{"formula": "SrLaPd2Sb2", "sg": "P-3m1", "xc": "WC", "density of states within about 0.2 eV of the Fermi energy [states/eV per atom]": 0.364}
{"formula": "Na2Mg2PSb", "sg": "P4mm", "xc": "GGA-PBEsol", "electron effective mass m* [m_0]": 0.20}
{"formula": "ordered Cd0.4Hg0.6Te", "sg": "R3m", "xc": "Stillinger-Weber (force field)", "average volume per atom [A^3/atom]": 33.8}
{"formula": "Zr2Nb2Pd", "sg": "I4/mmm", "xc": "PET-OMAD-S (machine-learned potential)", "remark": "without LO-TO splitting", "highest phonon wavenumber at q = 0 (without LO–TO splitting) [cm⁻¹]": 222}
{"formula": "AgBiO2", "sg": "P21/m", "xc": "mBEEF", "ΔE (vs. C2/m phase) [meV/atom]": -17.81}
{"formula": "RuGa2", "sg": "Fddd", "case": "+1% biaxial strain in the (100) plane", "expt.": "unstrained RuGa2 (Fddd): band gap = 0.42 eV", "xc": "HSE06 hybrid DFT", "calculated band gap [eV]": 0.47}
{"formula": "Zr3MnO", "sg": "Pm-3m", "xc": "PBEsol+U", "magnetic moment per atom [μB per atom]": 0.75}
{"formula": "HfTi2SSe5", "sg": "P3m1", "xc": "rVV10", "E_f [eV/atom]": -1.21}
{"formula": "NaSnAs", "sg": "P63mc", "expt.": "smallest direct gap = 0.76 eV (powder, diffuse reflectance)", "xc": "r²SCAN+D3(BJ)", "calculated minimum direct band gap [eV]": 0.881}
{"formula": "B2 CoAl", "case": "+3.6% shear strain between [110] and [001]", "xc": "PET-MAD-S 1.6 (machine-learned potential)", "lowest ω_opt(Γ) (< 0 if imaginary) [cm⁻¹]": 330.2}
{"formula": "ordered PbS0.5Se0.5", "sg": "I41/amd", "case": "at 2 GPa", "xc": "HSE06 hybrid DFT", "volume change [%]": -3.394}
{"formula": "CrN", "sg": "P63mc", "xc": "GGA-PBEsol", "lowest ω_opt(Γ) (< 0 if imaginary) [cm⁻¹]": -43.80}
{"formula": "Li2HgTe2", "sg": "I4/mmm", "xc": "GW (G0W0 from PBEsol)", "calculated band gap [eV]": 1.21}
{"formula": "LuCuO2", "sg": "R-3m", "xc": "HSE06 hybrid DFT", "calculated minimum direct band gap [eV]": 4.090}
{"formula": "LuYBi2", "sg": "C2/m", "xc": "HISS", "density of states within about 0.4 eV of the Fermi energy [states/eV per atom]": 0.086}
{"formula": "Ba2ScZrO6", "sg": "Fm-3m", "xc": "OFR2", "density of states within about 0.2 eV of the Fermi energy [states/eV per atom]": 0.712}
{"formula": "Ba2GeSe4", "sg": "Ama2", "case": "-2.4% biaxial strain in the (001) plane", "xc": "r2SCAN meta-GGA", "strain energy Es [meV/atom]": 5.128, "half-trace of the in-plane stress tensor (compression negative) [GPa]": -1.074}
{"formula": "RbCd2BO3Cl2", "sg": "R32", "xc": "SevenNet-l3i5 (machine-learned potential)", "average volume per atom [A^3/atom]": 26.9}
{"formula": "Na2TiCrSe4", "sg": "P2/m", "xc": "TM", "calculated band gap [eV]": 0.00}
{"formula": "CdCu3O4", "sg": "R3m", "xc": "PET-OMat-S (machine-learned potential)", "shear modulus (VRH average) [GPa]": 15.97, "E_VRH [GPa]": 45.82, "elastic stiffness constant C11 [GPa]": 150.6, "elastic stiffness constant C12 [GPa]": 104.5, "elastic stiffness constant C13 [GPa]": 89.57, "elastic stiffness constant C33 [GPa]": 185.7}
{"formula": "RbLiTeF6", "sg": "P312", "xc": "WC", "E_f [eV/atom]": -2.47}
{"formula": "Ca4AsS2Cl", "sg": "I4/mmm", "xc": "mTASK", "electron effective mass m* [m_0]": 0.45}
{"formula": "MgPbSSe", "sg": "C2/m", "xc": "HISS", "B0 [GPa]": 63}
{"formula": "LaCoSi2", "sg": "Cmcm", "xc": "r2SCAN meta-GGA", "remark": "doubtful", "average volume per atom [A^3/atom]": 18.0}